Computed values

When Zn_Fe in calcite-type FeBO3 in R-3c (1 in every 8 substituted) is calculated with LDA, the net spin moment of the cell is 4 μB and the largest spin moment on one atom is 4.022 μB.
When TiNiSi in F-43m is calculated with PET-OMat-S (machine-learned potential), the longitudinal speed of sound in a polycrystal is 7.088 km/s, the transverse speed of sound in a polycrystal is 4.178 km/s and the elastic Debye temperature is 565.9 K.
We ran r2SCAN+D3(BJ) on a two-dimensional (2D) nanosheet of 4H-SnSe2 (number of layers: 1) and found that its ionization potential is 6.29 eV.
When Ti_i^{0} in Ba2TiTaO6 in P4/mmm (supercell of 30 atoms) is calculated with PBEsol, the density of states within about 0.4 eV of the Fermi level is 0.307 states/eV per atom.
When Na_Ta in TaWMoN3 in P3m1 (1 in every 4 substituted) is calculated with PBEsol, the density of states within about 0.4 eV of the Fermi level is 0.323 states/eV per atom.
When a (111)-oriented surface of Cs2TeI6 in Fm-3m (13.4-Å-thick slab) is calculated with r2SCAN, the electron affinity is 4.21 eV.
When the (010) surface of YSc2AlN4 in C2/m (8.0 Å film) is calculated with PBE, the mean distance to the nearest neighbour is 2.065 Å, the distance between the film's outermost nuclei is 6.524 Å and the shortest distance between two atoms is 1.859 Å.
When BeCdSSe in R3m is calculated with PBEsol, the computed smallest direct gap is 1.831 eV.
We ran LAK on a (100)-oriented surface of Zn5S3SeTe in Imm2 (5.9-Å-thick slab) and found that its ionization potential is 5.25 eV.
When Mg8TeS3Se4 in R-3m is calculated with PET-OMAD-S (machine-learned potential), the elastic constant C44 is 43.18 GPa, the highest zone-centre vibration of the computed cell is 365.4 cm⁻¹, the energy of mixing from Mg2SSe and Mg2TeSe in the R-3m structure is 29.63 meV/atom, the Poisson's ratio (Hill average) is 0.231, the longitudinal speed of sound in a polycrystal is 5.598 km/s and the transverse speed of sound in a polycrystal is 3.310 km/s.
When a two-dimensional (2D) nanosheet of Bi5SbSe9 is calculated with PBEsol, the formation energy is -0.34 eV per atom.
When Bi substituting for Si (site 3 of 6) in SiGe in Pm (1 in 12) is calculated with PBE (remark: doubtful), the substitution energy is 1.41 eV.
When YCo4B in P6/mmm is calculated with PBEsol, the volume is 11.8 Å³ per atom. Experiment gives YCo4B (P6/mmm) a volume of 12.54 Å³/atom (diffraction).
When a (100)-oriented surface of CaNi2Si2 in I4/mmm (6.0-Å-thick slab) is calculated with PET-OMat-S (machine-learned potential), the surface energy is 1.29 J/m².
We ran HSE06@PBE on the (100) surface of ZrO2 in Pca21 (8.0 Å film) and found that its computed band gap is 5.58 eV. In the lab, bulk ZrO2 (phase not stated) shows a band gap of 5.8 eV.
We ran PBE on Br substituting for Te (site 4 of 4) in SnGe4STe4 in Cm (1 in 12) (remark: doubtful: it includes the strain energy of another functional's geometry) and found that its substitution energy is 0.26 eV.
When a thin film exposing the (111) face of RuGe2 (thickness ≈ 14 Å, Ir substituted for the outermost Ge) is calculated with PBE, the density of states within about 0.2 eV of the Fermi level is 0.888 states/eV per atom.
We ran rev-vdW-DF2 on a sheet of TiTe2 in R3m (2 layers) (remark: doubtful) and found that its electron affinity is 5.43 eV.
We ran PBE on a (110)-oriented surface of body-centered cubic Au (4.6-Å-thick slab) and found that its density of states within about 0.2 eV of the Fermi level is 0.314 states/eV per atom.
When the (001) surface of WGeSi in Cmcm (9.3 Å film) is calculated with PBE, the density of states within about 0.2 eV of the Fermi level is 0.597 states/eV per atom.
We ran EAM (force field) on theta-Al2Cu in I4/mcm and found that its volume is 14.7 Å³ per atom. As measured, it has a volume of 14.96 Å³/atom (diffraction).
We ran PBE on AlIn2N3 in Cmc2_1 and found that its computed band gap is 0.87 eV.
We ran r2SCAN+D3(BJ) on KNa2SbS4 in I-42m (remark: doubtful: it includes the strain energy of another functional's geometry) and found that its formation energy is -1.07 eV per atom.
We ran PBEsol on a (10-10)-oriented surface of ZrV2N3 in P-3m1 (7.8-Å-thick slab) and found that its work function is 4.39 eV.
When Cu_Ni in tetrataenite (NiFe) (with 25% copper) is calculated with PBEsol, the lattice constant a is 2.468 Å, the lattice constant c is 3.579 Å, the mean distance from the doped site to its 12 nearest neighbours is 2.489 Å and the change in volume per atom is 1.338 %.
We ran HSEsol on a (110) film of GaBi (about 9 Å thick, with Sb for the outermost Bi) and found that its computed smallest direct gap is 0.687 eV.
When InGaSe2 in P6_3mc is calculated with LDA, the hole mass (harmonic mean over directions) is 0.121 m_e.
When a thin film exposing the (110) face of InP (thickness ≈ 8 Å, Bi substituted for the outermost P) is calculated with HSE06 (remark: doubtful: the step to a band edge, which was taken from another method's bands, may not hold here), the ionization potential is 3.85 eV.
When P_As^{0} in TaAsP in C2/m (supercell of 36 atoms) is calculated with PBEsol, the density of states within about 0.4 eV of the Fermi level is 0.136 states/eV per atom.
When In4AlSb5 in Cm is calculated with r2SCAN+D4, the computed widest gap near the Fermi level is 0.397 eV and the computed gap between filled and empty levels is 0.397 eV.
We ran PBE on Cd6S4TeSe in C222 and found that its mean distance from Te to its 4 nearest neighbours is 2.804 Å.
We ran r2SCAN on MoWO6 in P4mm and found that its formation energy is -2.17 eV per atom.